Calculated properties

## rhombohedral Cd3GaSbTe3 (01-12) surface (R3m)
r2SCAN+rVV10 results
surface formation energy: 0.43 J/m^2

## trigonal LiY3Zn2 (01-13) surface (P-3m1)
r2SCAN results
workfunction: 3.25 eV

## Co2GaAl (P4/mmm), (110) surface
RPBE results
RPBE ΔE_ads(*N): -0.19 eV

## rhombohedral ZnTiF6 (R-3)
r2SCAN results
atomic volume: 12.9 Å³/atom

## rhombohedral CdAlBiTe (R3m)
HSE06+D3 results
calculated bandgap energy: 0.88 eV

## cubic Ir7Pt (110) surface (Fm-3m)
r2SCAN results
surface formation energy: 2.81 J/m^2

## monoclinic Ba2LaTaO6 (C2/m)
r2SCAN results
effective static dielectric constant seen by a point charge: 38.0

## monoclinic BaZr(AsO4)2 (11-2) surface (C2/m)
r2SCAN results
surface formation energy: 0.63 J/m^2

## rhombohedral K2Ta4O11 (R-3c)
HSE06 results
calculated minimum direct band gap: 5.05 eV
calculated SOC-corrected band gap: 4.76 eV

## monoclinic BaAs2 (Pc)
r2SCAN results
atomic volume: 30.2 Å³/atom
expt.: volume = 28.99 Å³/atom (diffraction)

## CuAu-I In0.5Al0.5As, Be on the In site
a hydrogen-like model (on r2SCAN+rVV10's band mass) results
remark: a hydrogen-like estimate
acceptor level above the VBM: 0.04 eV
depth of the deepest CTL from the closest band edge: 0.04 eV

## tetradymite-type Bi2Te2Se (R-3m)
r2SCAN results
r2SCAN electronic dielectric constant: 19.77

## CsAlSe2 (C2/c)
G0W0 with spin-orbit coupling results
calculated bandgap energy: 4.84 eV

## LiSr7Al16Si16O64 (P1)
PBEsol results
atomic volume: 13.6 Å³/atom

## MgCd2Te3 (Cc), (13-3) surface
r2SCAN results
surface formation energy: 0.31 J/m^2

## tetragonal CuAl3As2Se2 (P-4m2)
r2SCAN results
volumetric mass density: 4.23 g cm⁻³
signed distance to the hull of all other phases (positive above): 10 meV atom⁻¹
cohesive energy (E_coh): 3.87 eV atom⁻¹